Simulation summary

Cu3VSe2S2 in Cmm2, #35 / PBE / hole mass (harmonic mean over directions) 0.641 m_e
In2GeSiO7 in Cm, #8 / PBEsol (remark: without LO-TO splitting) / highest zone-center phonon 1060 cm⁻¹
Ba3Ti2SnO9 in Cmmm, -2.4% uniaxial strain along [100] / r2SCAN (remark: doubtful) / electron effective mass 1.48 electron masses
Sc2Ge2Te5 in P3m1, #156, P3m1 site ordering, fraction of unlike pairs = 36% / LDA (remark: doubtful: it includes the strain energy of another functional's geometry) / energy relative to the P-3m1 order with 29% unlike pairs 6.494 meV/atom
AlB7P8 in Imm2 / PBEsol (remark: doubtful: it includes the strain energy of another functional's geometry) / formation energy 0.19 eV per atom
Zr2N2S in P63/mmc, #194 / PBEsol / hole mass (harmonic mean over directions) 0.445 m_e
SnZnO2 in P4/nmm, #129 / LDA (remark: doubtful: it includes the strain energy of another functional's geometry) / formation energy -1.28 eV per atom
ZrTiPb2 in Pmma, #51 / PBE (remark: doubtful) / volume 23.3 Å³ per atom
MnHgSSe in P3m1, #156, at a pressure of 2 GPa / PBE / magnetic moment 1.24 μB per atom
RbNaTa2O6 in P4/mmm, #123 / PBE / bulk modulus 189 GPa
LaScAl2O6 in P4/mmm, #123, at a pressure of 10 GPa / PET-MAD-S 1.6 (machine-learned potential) / volume 9.7 Å³ per atom
Mg2SiGeN4 in Pc, #7, under biaxial strain of +1.5% in the (010) plane / PBEsol / computed smallest direct gap 3.492 eV
Cs2SnBrI5 in I4mm, +2.4% biaxial strain in the (001) plane, other dimensions held / PBEsol / computed smallest direct gap 0.243 eV; vs experimental value: Cs2SnBrI5 (alloy, Fm-3m): optical gap = 1.38 eV (film, UV-vis-NIR absorption edge)
TaMo7 in C2/m, #12 / MACE-MPA-0 (machine-learned potential) / bulk modulus 311 GPa
FeCoB2 in Amm2, +4.5% shear strain between [001] and [100] / PBE / magnetic moment 0.22 μB per atom
W2MoS3Se3, two-dimensional crystal, biaxially strained in plane by +3% / PBE0@PBE (remark: doubtful) / ionization energy 5.84 eV
WTiSe2Te2 in P3m1, #156 / rev-vdW-DF2 / density of states within about 0.2 eV of the Fermi level 0.388 states/eV per atom
NiSi2 in Fm-3m, #225, under biaxial strain of +3% in the (110) plane / PBEsol / density 4.711 g/cm³ / mean distance to the nearest neighbour 2.343 Å / shortest distance from Ni to its first shell of neighbours 2.343 Å / longest distance from Ni to its first shell of neighbours 2.381 Å / strain normal to the (110) plane -2.488 %; vs experimental value: unstrained NiSi2 (cubic, Fm-3m): density = 4.83 g/cm³ (298 K)
Ti3Ta5C4 in P3m1, #156, uniaxial [0001] strain of -1.5%, laterally clamped / PBE / energy relative to the unstrained cell 3.800 meV/atom / uniaxial stress, positive in tension -6.381 GPa
Gd2CuO4 in I4/mmm, -1.5% biaxial strain in the (001) plane / MACE-MPA-0 (machine-learned potential) / energy relative to the unstrained cell 7.080 meV/atom / mean in-plane stress, positive in tension -5.933 GPa
Pb2TiSnO6 in Pmm2, #25 / HSE06 / computed band gap 3.46 eV
In3As2Sb in Imm2, #44 / BLYP / volume 34.1 Å³ per atom
PdCu5Sn2 in Pm, #6, under uniaxial strain of -1% in the [100] direction / r2SCAN / volume 14.4 Å³ per atom
Nb2InC MAX phase, under biaxial strain of +1.5% in the (11-20) plane / PBEsol / volume 15.7 Å³ per atom
SiGe in Amm2, #38, under biaxial strain of -1.2% in the (100) plane / PBE / lowest optical phonon at the zone centre (negative if imaginary) 70.44 cm⁻¹
InSb3Se3Te3 in Cm, #8, same cell size and shape as BiSb3Se3Te3 / PBE+D3(BJ) / computed band gap 0.16 eV
Sn2Si3Ge5 in R3m, #160 / PET-OMAD-S (machine-learned potential) (remark: without LO-TO splitting) / highest zone-center phonon 377 cm⁻¹
WMoTe4, two-dimensional crystal, biaxially strained in plane by +0.8% / r2SCAN (remark: doubtful: the k-points may have missed a band edge, or a crossing of bands) / electron affinity 3.95 eV
Hf2WTaO8 in Cmmm, -3% biaxial strain in the (001) plane / PBEsol / density of states within about 0.4 eV of the Fermi level 0.526 states/eV per atom
TaW2MoP4 in Amm2, #38 / PET-OMat-S (machine-learned potential) / formation energy -0.60 eV per atom
HfP in Fm-3m, #225 / PBE / density 9.711 g/cm³ / mean distance to the nearest neighbour 2.616 Å / lattice constant a 5.233 Å / mean distance from the P site to its 6 nearest neighbours 2.616 Å; vs experimental value: HfP (P63/mmc): density = 9.78 g/cm³ (X-ray)
lonsdaleite (C) in P63/mmc / r2SCANh / computed smallest direct gap 6.008 eV; vs experimental value: C (diamond, Fd-3m): smallest direct gap = 7.4 eV (single crystal, 300 K, type IIa, optical)